DFT results

[PET-MAD-S 1.6 (machine-learned potential)] Y6ZnGaC2 (Fm-3m): bulk modulus = 85 GPa
[r²SCAN] MgCd4ZnTe6 (Cm), -0.5% biaxial strain in the (001) plane: volume = 33.7 Å³/atom
[r²SCAN] CuVS2 (P-3m1) (remark: not the ground state): density of states within about 0.2 eV of the Fermi level = 0.662 states/eV per atom, mean Fermi velocity = 1.566 10⁵ m/s, spin polarisation near the Fermi level = 99.32 %, largest spin moment on one atom = 1.815 μB
[PBEsol] calcite-type VBO3 (R-3c): volume = 8.8 Å³/atom; vs experimental value: volume 8.64 Å³/atom (diffraction)
[LDA] Bi3SbSe6, sheet: calculated smallest direct gap = 1.044 eV
[PBEsol] cubic SrRuO3: volume = 12.0 Å³/atom; vs experimental value: SrRuO3 (Pnma): volume 12.08 Å³/atom (diffraction)
[PBE] Cs2RbYCl6 (Fm-3m, #225): calculated band gap = 4.96 eV
[PBEsol] NaTaS3 (R3c, #161): energy of formation = -0.96 eV/atom
[PBE] Ba2GaNbO6 (Pmm2, #25): volume = 13.7 Å³/atom
[r²SCAN] MgLu (Pm-3m, #221), lattice fixed to that of MgLa: density of states within about 0.2 eV of the Fermi level = 0.944 states/eV per atom, mean Fermi velocity = 5.170 10⁵ m/s
[PBEsol] LiZn3B (P6/mmm, #191) (remark: doubtful: it includes the strain energy of another functional's geometry): energy of formation = 0.23 eV/atom
[PBE] FeMn (P4/mmm) (remark: doubtful: a missing or small moment may come from starting with too little spin, or none): density of states within about 0.2 eV of the Fermi level = 1.490 states/eV per atom, mean Fermi velocity = 3.210 10⁵ m/s
[mBJ] ordered Si0.5Ge0.5 (R-3m, #166): calculated smallest direct gap = 1.084 eV
[PBE] Al3Ni (Pm-3m, #221): elastic constant C44 = 26.17 GPa, Poisson's ratio (Hill average) = 0.355, longitudinal speed of sound in a polycrystal = 6.263 km/s, transverse speed of sound in a polycrystal = 2.971 km/s, elastic Debye temperature = 410.6 K
[rev-vdW-DF2] Ge2Bi2Te5 (R3m, #160): volume = 31.8 Å³/atom
[PET-OMAD-S (machine-learned potential)] WO2 (P3221), at 9 GPa: volume = 10.0 Å³/atom; vs experimental value: WO2 (P21/c) at ambient pressure: volume 11.09 Å³/atom (diffraction)
[PBEsol] Ta3Ga2 (P4/mbm, #127): density = 13.85 g/cm³, mean distance to the nearest neighbour = 2.560 Å, lattice constant a = 6.858 Å, lattice constant c = 3.480 Å, mean distance from the Ta site to its first shell of neighbours = 2.815 Å
[PBEsol] Pb5Zr3Sn2O15 (R3m, #160): mean electron mass = 0.63 m_e
[LDA] Ge2VBiS5 (P3m1, #156): largest spin moment on one atom = 2.391 μB
[PBE] YBAlN3 (P2_1, #4): volume = 10.4 Å³/atom
[PBEsol] Cu2CdSiSe4 (I-4): hole mass (harmonic mean over directions) = 0.161 m_e
[MACE-MPA-0 (machine-learned potential)] NiV2 (Fm-3m, #225): volume = 14.6 Å³/atom
[vdW-DF-cx] ZrS2 (Fm-3m): mean Fermi velocity = 3.263 10⁵ m/s
[r²SCAN] ordered Mg0.5Zn0.5O (C2/m, #12), +2% uniaxial strain parallel to [010]: lowest optical phonon at the zone centre (negative if imaginary) = 123.4 cm⁻¹, mean electronic relative permittivity = 3.843, long-wavelength refractive index (mean over directions) = 1.960
[PBE] AuCuIn4 (I422, #97): density of states within about 0.2 eV of the Fermi level = 0.401 states/eV per atom
[PBE] GaAs, two-dimensional crystal (remark: without LO-TO splitting): top optical phonon = 302 cm-1
[LDA] MgZn3S4 (Pmm2), +3% biaxial strain in the (001) plane, other dimensions held: mean electron mass = 0.17 m_e
[HSEsol] Sr2CaO3 (P-3m1, #164), -2.4% (0001) biaxial strain: calculated band gap = 4.72 eV
[PBE] Li2BiNbO6 (R-3, #148): calculated smallest direct gap = 1.526 eV
[HSEsol] Sn3SiO8 (Immm), Immm order: calculated band gap = 3.22 eV
[PET-OMAD-S (machine-learned potential)] rhombohedral LaGaO3 (R-3c) (remark: without LO-TO splitting): top optical phonon = 665 cm-1
[HSE06] tetragonal perovskite BaTiO3, +0.75% (001) biaxial strain: calculated smallest direct gap = 3.562 eV; vs experimental value: unstrained BaTiO3 (tetragonal, P4mm): smallest direct gap 3.05 eV (single crystal, 298 K, from k^2 extrapolation, optical absorption edge)